Computed values

PBE+U run on NiGaF₅ (Cmcm) finished: lattice parameter along the a axis = 3.690 angstrom, lattice constant b = 10.02 angstrom, lattice parameter c = 9.622 angstrom
DFT (r2SCAN) run on rutile-type iridium(IV) oxide, [001] axis strained uniaxially by +1% finished: lattice parameter along the a axis = 4.472 angstrom, lattice parameter c = 3.193 angstrom, ρ = 11.66 g/cm^3, mean distance to the closest neighbouring atom = 1.958 angstrom, shortest Ir nearest-neighbour distance = 1.958 angstrom, maximum first-shell bond length around iridium = 2.000 angstrom [observed: unstrained IrO2 (rutile, P42/mnm): a = 4.49, c = 3.14 Å; unstrained IrO2 (tetragonal, P42/mnm): density = 11.66 g/cm³]
DFT (PBEsol) run on NaLiTa₂S₆ (R32) finished: lattice parameter along the a axis = 6.510 angstrom, lattice parameter c = 16.19 angstrom, ρ = 4.898 g/cm^3, mean distance to the closest neighbouring atom = 2.441 angstrom, shortest Ta nearest-neighbour distance = 2.393 angstrom, maximum first-shell bond length around tantalum = 2.440 angstrom
DFT (PBE) run on Mo3C (Cmcm), at 6 GPa finished: lattice parameter along the a axis = 2.970 angstrom, lattice constant b = 9.241 angstrom, lattice parameter c = 7.395 angstrom, ρ = 9.811 g/cm^3, mean distance to the closest neighbouring atom = 2.212 angstrom, average of the 2 shortest interatomic distances from the Mo site = 2.219 angstrom
DFT (PBEsol) run on Ni₂GeSi (Pmn2₁), +2% isotropic strain within the (001) plane finished: lattice parameter along the a axis = 3.430 angstrom, lattice constant b = 5.362 angstrom, lattice parameter c = 5.524 angstrom, ρ = 7.130 g/cm^3, mean distance to the closest neighbouring atom = 2.310 angstrom, shortest Si nearest-neighbour distance = 2.265 angstrom
DFT (PBEsol) run on SnGe₂Se₃ (P3̄m1), +3% isotropic strain within the (0001) plane finished: lattice parameter along the a axis = 4.140 angstrom, lattice parameter c = 9.615 angstrom, ρ = 5.829 g/cm^3, mean distance to the closest neighbouring atom = 2.857 angstrom, shortest Sn nearest-neighbour distance = 2.966 angstrom, maximum first-shell bond length around tin = 2.966 angstrom
DFT (PBEsol) run on LaMn2Ge2 (I4/mmm), no spin finished: lattice parameter along the a axis = 4.029 angstrom, lattice parameter c = 10.51 angstrom, ρ = 7.671 g/cm^3, mean distance to the closest neighbouring atom = 2.524 angstrom [observed: LaMn2Ge2 (I4/mmm): a = 4.19, c = 10.95 Å (single crystal, X-ray diffraction)]
PBE+U run on Sr₂CaCr₂O₆ (I4/mmm) finished: lattice parameter along the a axis = 3.910 angstrom, lattice parameter c = 19.59 angstrom